Calculated properties

Q: What does HSE06+D3 give for alpha-PbO?
A: The volume is 19.1 Å³ per atom.
Experiment gives it a volume of 19.64 Å³/atom (diffraction).

Task: estimate the HSEsol result for CdIn32Sn8S31 (P1).
Answer: volume 26.2 Å³ per atom